DFT results

PBE+D3(BJ) gives rhombohedral IGZO (#160) (+1% uniaxial strain along [11-20], other dimensions held) a harmonic average of the effective mass of holes over crystal directions of 0.956 mₑ, an E_strain of 0.944 meV atom⁻¹ and an axial stress under uniaxial loading (tensile positive) of 2.385 GPa. When PtSi (Pnma) is measured, the formation enthalpy is -120 kJ/mol (298.15 K). PBEsol gives orthorhombic platinum silicide (#62) a ΔH_f of -0.7 eV/atom. When In (distorted ccp, I4/mmm) at ambient pressure is measured, the density is 7.31 g/cm³. PBE predicts that orthorhombic indium (#67) (at 1 GPa) has a unit cell dimension a of 6.592 angstrom, a lattice parameter b of 9.890 angstrom, a length of lattice vector c of 3.281 angstrom, a mass density of 7.131 g/cm3 and an average nearest-neighbor distance of 3.281 angstrom. PBEsol predicts that TiNbC2 (R-3m) has a unit cell dimension a of 3.096 angstrom, a length of lattice vector c of 15.13 angstrom, a mass density of 6.535 g/cm3 and an average nearest-neighbor distance of 2.179 angstrom.